Calculated properties

We ran r²SCAN on a (110)-oriented surface of NbP2 (C2/m, monoclinic) (6.0-Å-thick slab) and found that its surface energy γ is 1.56 J/m^2.
We ran PBEsol on a (110) film of V3W6Cr2 (about 8 Å thick (on the ordered crystal's own axes), with Mo for the outermost Cr) and found that its electron work function is 4.59 eV.
When In substituting for Cd (site 1 of 3) in Cd6S5Se (P-4m2) (1 in 12) is calculated with PBEsol, the substitution energy E_sub is 0.82 eV.
When a neutral niobium vacancy defect (Vac_Nb) in CNbSnTi (P-3m1, trigonal) (supercell of 32 atoms) is calculated with LDA, the near-Fermi-level density of states (DOS, window half-width ≈ 0.4 eV) is 0.505 states/eV per atom.
We ran HSE06 on a (001)-oriented surface of Ag3AuBa3 (C2/m, monoclinic) (15.9-Å-thick slab) (remark: doubtful: it includes the strain energy of another functional's geometry) and found that its surface energy γ is 0.42 J/m^2.
We ran PBEsol on a neutral silver antisite on the copper site (Ag_Cu) (next to 6 Ag and 6 Cu) in Ag2Cu3 (P42/m, tetragonal) (supercell of 30 atoms) and found that its near-Fermi-level density of states (DOS, window half-width ≈ 0.4 eV) is 0.281 states/eV per atom.
We ran BEEF-vdW on a neutral sodium interstitial (Na_i) in Ga2GeNa2S6 (Fdd2, orthorhombic) (44-atom host supercell, chemical potentials taken from the elemental phases) (remark: doubtful: it includes the strain energy of another functional's geometry) and found that its defect formation enthalpy ΔH_f is -0.02 eV.
When a substitutional chromium impurity at the silicon site (Cr_Si) (site 3 of 3) in 6H-CSi (P63mc, hexagonal) (1 in every 24 substituted) is calculated with mBEEF, the total spin magnetic moment of the cell is 2 μ_B and the maximum local spin moment is 2.116 μ_B.
We ran r²SCAN on Fr2KI3 (P-3m1) and found that its lattice constant a is 5.375 Å, its lattice parameter c is 26.85 Å, its calculated density is 4.281 g/cm3, its nearest-neighbor distance averaged over all atoms is 3.805 Å and its I–neighbour distance averaged over the 6 closest atoms is 3.831 Å.
We ran SevenNet-0 (machine-learned potential) on ordered TaNiGe0.5Si0.5 (Pmc21, orthorhombic) and found that its B_0 is 192 GPa.
We ran LDA on ordered Zr0.5Ti0.5I2.5Br0.5 (Cm, monoclinic) (remark: doubtful: the k-mesh, or the interpolation on it, may be too coarse) and found that its magnetic moment per atom is 0.09 μ_B/atom.
When a neutral strontium vacancy defect (Vac_Sr) in Ca3PtSr (Pm-3m, cubic) (supercell of 40 atoms) is calculated with HSE12, the near-Fermi-level density of states (DOS, window half-width ≈ 0.4 eV) is 0.533 states/eV per atom.
We ran HSE06 on a neutral copper antisite on the nickel site (Cu_Ni) in Cu2Ni (P-3m1, trigonal) (supercell of 27 atoms) and found that its near-Fermi-level density of states (DOS, window half-width ≈ 0.4 eV) is 0.233 states/eV per atom, its near-E_F spin polarization is -28.34 % and its maximum local spin moment is 0.868 μ_B.
When a neutral Te vacancy in vacancy-ordered double perovskite Rb2TeI6 (P4/mnc) (36-atom cell) is calculated with TM (remark: doubtful: the cell, or its vacuum, may be too small for this result), the calculated max. energy gap near E_F is 0.707 eV and the calculated highest occupied to lowest unoccupied eigenvalue gap is 0.707 eV. When undoped Rb2TeI6 (P4/mnc) is measured, the optical gap is 1.46 eV (300 K, diffuse reflectance).
We ran r2SCAN+rVV10 on the (110) surface of NbNi2Sn (Fm-3m) (10.8 Å film) and found that its surface energy γ is 1.75 J/m^2.
We ran r²SCAN on a neutral lanthanum antisite on the platinum site (La_Pt) (site 1 of 2) in La5Pt2Sn (Fmmm, orthorhombic) (supercell of 32 atoms) and found that its average outward displacement of the defect's nearest neighbors is 0.082 Å and its displacement d_max of the most displaced host atom is 0.206 Å.